Computed values

In the lab, unstrained In2S3 (β, I41/amd) shows a band gap of 2.1 eV (indirect). With hybrid DFT (HSE06), we obtain for corundum-type indium(III) sulfide (+1% uniaxial deformation along [112̄0], cell otherwise fixed) a computed VBM–CBM gap of 1.39 eV.

With DFT-PBEsol, we obtain for Mg₅Sc₃ (I4/mmm) a computed VBM–CBM gap of 0.00 eV.

With vdW-DF2, we obtain for InSiTe₃ (P3̄1m) a computed VBM–CBM gap of 0.00 eV.

With hybrid DFT (HSE06), we obtain for Rb₂LiAsF₆ (Fm3̄m) (under uniaxial strain of -2.4% in the [001] direction) a computed VBM–CBM gap of 5.95 eV.

Calculations on ScFeAl2 (Cmcm) (spins alternating (100) planes) with optPBE-vdW yield a computed VBM–CBM gap of 0.00 eV.

With DFT-PBEsol, we obtain for BaVNiAs₂ (I4̄m2) (parallel spin configuration) a computed VBM–CBM gap of 0.00 eV.

With vdW-DF, we obtain for HfTi₃CN₂ (P1) (under uniaxial strain of -2.4% in the [100] direction) a computed VBM–CBM gap of 0.00 eV.

Calculations on MoAu₄ (I4/mmm) with TM yield a computed VBM–CBM gap of 0.00 eV.

With QSGW, we obtain for ordered Ge₀.₅Si₀.₅O₂ (I4₁md) (ε_biax = +1.5% in the (001) plane) a computed VBM–CBM gap of 7.00 eV.

In the lab, unstrained Na3PS4 (P-421c) shows a band gap of 4.05 eV (powder, UV-vis diffuse reflectance). Calculations on Na3PS4 (Pmn21) (on the lattice of Na3PSe4) with MS0 yield a computed VBM–CBM gap of 3.25 eV.

With DFT (r2SCAN), we obtain for Co4CuSe8 (F-43m) (+2.4% uniaxial strain along [001]) a computed VBM–CBM gap of 0.00 eV.

Calculations on FeIr₄In₃ (P4/mmm) (ε_biax = -1.2% in the (001) plane) with DFT (LDA) yield a computed VBM–CBM gap of 0.00 eV.

With hybrid DFT (HSE06), we obtain for W₆Cu₇ (R3̄m) (under uniaxial strain of +3% in the [11̄00] direction) a computed VBM–CBM gap of 0.00 eV.

Experimentally, ZnV2O6 (C2/m) has a band gap of 2.09 eV (powder, diffuse reflectance). With PBEsol+SOC, we obtain for zinc metavanadate (Amm2) a computed VBM–CBM gap of 1.55 eV.

With hybrid DFT (HSE06), we obtain for LuMgSn₂ (P4/nmm) a computed VBM–CBM gap of 0.00 eV.

With DFT-PBEsol, we obtain for La₃PbB (Pm3̄m) a computed VBM–CBM gap of 0.00 eV.